Calculations on N-Nb$_{2}$O$_{5}$ with r2SCAN+rVV10 yield a volume of 14.0 A^3/atom. When Nb2O5 (C2/c) is measured, the volume is 11.91 Å³/atom (diffraction).
With SevenNet-0 (machine-learned potential), we obtain for Mn$_{2}$MoN (manganese molybdenum nitride) (P$\bar{6}$m2, #187) a volume of 11.3 A^3/atom.
With DFT-r2SCAN, we obtain for Si3Ge4 (C2/m) (at 1 GPa) a volume of 21.3 A^3/atom.
With DFT-r2SCAN, we obtain for PdAgCuO$_{4}$ (palladium silver copper oxide) (Imma, #74) a volume of 11.8 A^3/atom.
Calculations on intermetallic TaW$_{2}$Pt (Fm$\bar{3}$m, #225) with EAM (force field) yield a volume of 16.7 A^3/atom.
With r2SCAN+D3(BJ), we obtain for Kr (Fm-3m) (at 4.5 GPa) a volume of 31.6 A^3/atom.
Calculations on coesite (SiO$_{2}$) (-0.8% [001] uniaxial strain) with BKS (force field) yield a volume of 11.5 A^3/atom. Experiment gives unstrained SiO2 (C2/c) a volume of 11.39 Å³/atom (diffraction).
Calculations on intermetallic YbGa$_{2}$Al$_{2}$ (I4/mmm, #139) with DFT-PBEsol yield a volume of 18.9 A^3/atom.
With r2SCAN+D3(BJ)-ATM+SOC, we obtain for C10H8Cl2F2N2Pt (P-1) (at 1.5 GPa) a volume of 10.7 A^3/atom. Experiment gives C10H8Cl2F2N2Pt (P-1) at ambient pressure a volume of 11.95 Å³/atom (150 K, diffraction).
With SevenNet-l3i5 (machine-learned potential), we obtain for Li$_{2}$AuSb (lithium gold antimonide) (F$\bar{4}$3m, #216) (+0.75% [110] uniaxial strain) a volume of 18.2 A^3/atom. In experiments on unstrained Li2AuSb (F-43m), the volume is 16.71 Å³/atom (diffraction).
With PBEsol+SOC, we obtain for WGaCl$_{6}$ (tungsten gallium chloride) (F$\bar{4}$3m, #216) a volume of 26.7 A^3/atom.
With r2SCAN+D3(BJ), we obtain for tetragonal MgCuO2 (I4mm) (remark: doubtful) a volume of 12.8 A^3/atom.